GeSi2O6 [C222] (+0.5% uniaxial strain along [100]) was studied in PBEsol, where its volume equals 14.6 Å³/atom.
Al3AsSb2 [P3m1] was studied in LDA, where its volume equals 26.3 Å³/atom.
Within PET-MAD-S 1.6 (machine-learned potential), GeZnSSe [Pmm2] is found to have a volume of 21.0 Å³/atom.
Within rigid-ion Morse (force field), ordered Sn0.25Ge0.25Si0.5O2 [Pm] is found to have a volume of 9.5 Å³/atom.
ordered In0.25Ga0.5Sc0.25N [P3m1] (+0.5% uniaxial strain along [0001]) was studied in PBEsol, where its volume equals 13.1 Å³/atom.
Within PET-MAD-S 1.6 (machine-learned potential), ordered PtGe0.5Si0.5 [Pmc21] (+0.8% uniaxial strain along [100]) is found to have a volume of 15.8 Å³/atom.
Experimentally, PbS (Fm-3m) has a volume of 25.98 Å³/atom (200 K, diffraction). galena (PbS) was studied in PET-OMAD-S (machine-learned potential), where its volume equals 25.7 Å³/atom.
Within Tersoff (force field), ordered Si0.5Ge0.5 [Cm] (+3% biaxial strain in the (001) plane) is found to have a volume of 22.2 Å³/atom.
Within vdW-DF-cx, ordered Zr0.5Ti0.5SnS4 [P2/m] is found to have a volume of 21.8 Å³/atom.
Within PBEsol, Fe2Pt3Co3 [P4mm] is found to have a volume of 12.5 Å³/atom.
MgScPtSi [P63mc] was studied in PET-MAD-S 1.6 (machine-learned potential), where its volume equals 17.5 Å³/atom.
ordered NbMoSe3.5Te0.5 [P3m1] was studied in GFN1-xTB (tight binding), where its volume equals 18.5 Å³/atom.
CoPdNiSi6 [P3m1] was studied in MACE-MPA-0 (machine-learned potential), where its volume equals 14.2 Å³/atom.
Within PBE, L12 PtNi3 [Pm-3m] (at 8 GPa) is found to have a volume of 11.8 Å³/atom.
Within CHGNet 0.3.0 (machine-learned potential), Y2Mn2O3S3 [P-4m2] is found to have a volume of 17.3 Å³/atom.
Re2MoO9 [P-3m1] was studied in AM05, where its volume equals 13.4 Å³/atom.
MgBi2 [P6/mmm] was studied in SevenNet-l3i5 (machine-learned potential), where its volume equals 30.6 Å³/atom.
Measurements on unstrained Al2Cu (I4/mcm) find a volume of 14.96 Å³/atom (diffraction). Al2Cu [P-3m1] (+2% biaxial strain in the (0001) plane) was studied in EAM (force field), where its volume equals 14.2 Å³/atom.
Within MACE-MPA-0 (machine-learned potential), PdZnAl [F-43m] is found to have a volume of 17.5 Å³/atom.
Within LDA, WReTe4 [P-6m2] (at 1.5 GPa) is found to have a volume of 23.1 Å³/atom.
Experimentally, unstrained MnTe (P63/mmc) has a volume of 25.25 Å³/atom (diffraction). alpha-MnTe [P63/mmc] (+1% uniaxial strain along [1-100]) was studied in MACE-MPA-0 (machine-learned potential), where its volume equals 24.0 Å³/atom.
TaCrC2 [P-6m2] (at 5 GPa) was studied in PBE, where its volume equals 11.5 Å³/atom.
Within PBE, BaPbZr2O6 [P4/mmm] (+1% biaxial strain in the (001) plane) is found to have a volume of 15.1 Å³/atom.
Within PBE, MnZnP4 [P21/c] is found to have a volume of 20.5 Å³/atom.